We ran HISS on monoclinic Ca4Se2BrCl3 (space group Cm, #8) and found that its calculated direct gap Eg,dir is 4.820 eV.

When orthorhombic Ga2PAs (space group Pmn21, #31) (fixed In2PAs cell) is calculated with HISS, the calculated direct gap Eg,dir is 0.367 eV. In experiments on GaP0.5As0.5 (alloy, F-43m), the smallest direct gap is 2.04 eV (polycrystal, 1e+17 carriers per cm³, 300 K, electroreflectance).

We ran B3LYP+SOC on trigonal Sr3Se2Te (space group P-3m1, #164) and found that its calculated direct gap Eg,dir is 3.525 eV.

When YTeBr (space group Pmmn) (+1% biaxial strain in the (001) plane) is calculated with SOGGA11, the calculated direct gap Eg,dir is 1.875 eV.

We ran QSGW on orthorhombic GaLiSeS (space group I212121, #24) ((001)-plane biaxial strain: +1.5%) and found that its calculated direct gap Eg,dir is 4.689 eV.

We ran LDA+SOC on monoclinic CsHF (space group C2/m, #12) (3 GPa) and found that its calculated direct gap Eg,dir is 5.326 eV.

We ran DFT-LDA on monoclinic Li2GeSeTe (space group P21/m, #11) and found that its calculated direct gap Eg,dir is 1.027 eV.

When B3 beryllium telluride (uniaxial strain ∥ [110]: -2.25%, transverse dimensions constant) is calculated with HSE06 hybrid DFT, the calculated direct gap Eg,dir is 4.214 eV, the energy relative to the unstrained structure is 4.835 meV per atom and the uniaxial normal stress (compression negative) is -3.021 GPa. Measurements on unstrained BeTe (F-43m) find a smallest direct gap of 4.1 eV (298 K).

When rhombohedral NaZnCl3 (sodium zinc chloride) (space group R-3, #148) (fixed NaMnCl3 cell) is calculated with DFT (PBEsol), the calculated direct gap Eg,dir is 4.027 eV.

When trigonal CsPbInCl6 (cesium lead indium chloride) (space group P312, #149) is calculated with HSE06 hybrid DFT, the calculated direct gap Eg,dir is 4.794 eV.

When SrAg2Se2 (space group P-3m1) is calculated with HSE06 hybrid DFT, the calculated direct gap Eg,dir is 1.456 eV, the hole eff. mass (directional harmonic avg.) is 0.312 m0, the arithmetic mean of the Voigt and Reuss shear moduli is 21.07 GPa, the VRH Young's modulus is 55.38 GPa, the C11 is 83.50 GPa and the C12 is 34.43 GPa.

When triclinic C4F12P2 (space group P-1, #2) (0.5 GPa) is calculated with DD-PBE0, the calculated direct gap Eg,dir is 7.551 eV.

When rhombohedral Zn4PbSe3Te2 (space group R3m, #160) (fixed CdZn4Se3Te2 cell) is calculated with HISS, the calculated direct gap Eg,dir is 1.804 eV.

We ran HSE06 hybrid DFT on tetragonal AlIn2As2Sb (space group I-4m2, #119) (1.5 GPa) and found that its calculated direct gap Eg,dir is 0.904 eV.

We ran r2SCAN meta-GGA on orthorhombic Cs2AgTaSe4 (cesium silver tantalum selenide) (space group Fddd, #70) and found that its calculated direct gap Eg,dir is 2.551 eV.

We ran DFT-LDA on Lu2In3Ga3N8 (space group P3m1) (on the lattice of Sc2In3Ga3N8) and found that its calculated direct gap Eg,dir is 0.766 eV.

When cubic lutetium stannate (space group Fd-3m, #227) is calculated with HISS+SOC, the calculated direct gap Eg,dir is 5.357 eV.

When rhombohedral MgZnO2 (magnesium zinc oxide) (space group R3m, #160) ((0001)-plane biaxial strain: -0.5%) is calculated with PBEsol+D3, the calculated direct gap Eg,dir is 1.586 eV. Experiment gives MgZnO2 (alloy, P63mc) a band gap of 4.5 eV (film).

When K2NbSbO6 (space group Fm-3m) is calculated with DFT (PBEsol), the calculated direct gap Eg,dir is 2.339 eV.

We ran r2SCANh on monoclinic BeCsBrCl2 (space group Cc, #9) and found that its calculated direct gap Eg,dir is 6.531 eV.

We ran HSE06 hybrid DFT on CaCdO2 (space group P3121) (on the lattice of SrCdO2) and found that its calculated direct gap Eg,dir is 2.679 eV. As measured, unstrained Cd0.5Ca0.5O (alloy, Fm-3m) has an optical gap of 2.83 eV.

We ran BEEF-vdW on trigonal Ti2CN4 (space group P-3m1, #164) and found that its calculated direct gap Eg,dir is 1.445 eV.

We ran r2SCAN meta-GGA on tetragonal AuLa2LiO2Te2 (space group P-4m2, #115) (fixed LiLa2AuO2Se2 cell) and found that its calculated direct gap Eg,dir is 1.676 eV.

We ran HSE06 hybrid DFT on monoclinic Cs3At2IBr3Cl3 (space group Cm, #8) and found that its calculated direct gap Eg,dir is 2.980 eV.

We ran r2SCAN meta-GGA on Ge4SnSSe4 (space group R3m) (+2.25% uniaxial strain along [1-100], other dimensions held) and found that its calculated direct gap Eg,dir is 0.601 eV.

We ran DFT-LDA on monoclinic Ga2In2S3Se (space group Cm, #8) ((100)-plane biaxial strain: +2%) and found that its calculated direct gap Eg,dir is 0.372 eV.

We ran HISS on tetragonal Cu2ZnBr4 (copper zinc bromide) (space group P-42m, #111) (4.5 GPa) and found that its calculated direct gap Eg,dir is 3.548 eV.

We ran rev-vdW-DF2 on Hf3Pt2SSe9 (space group P3m1) (-0.5% uniaxial strain along [1-100]) and found that its calculated direct gap Eg,dir is 0.939 eV.

We ran DD-RSH-CAM on monoclinic SrBaO4 (strontium barium oxide) (space group C2/m, #12) and found that its calculated direct gap Eg,dir is 6.108 eV.

When BaTe (space group P63/mmc) is calculated with GW (G0W0@HSE06), the calculated direct gap Eg,dir is 2.939 eV.

We ran r2SCAN0+SOC on orthorhombic Pb4SnTe5 (lead tin telluride) (space group Immm, #71) and found that its calculated direct gap Eg,dir is 0.605 eV. Experimentally, Pb0.8Sn0.2Te (alloy, Fm-3m) has a band gap of 0.21 eV (300 K, p-type, electrolyte contact, near-surface region, capacitance-voltage extrapolation).

When tetragonal SrTiNiAs2 (strontium titanium nickel arsenide) (space group I-4m2, #119) is calculated with HSE06 hybrid DFT (remark: doubtful), the calculated direct gap Eg,dir is 0.658 eV.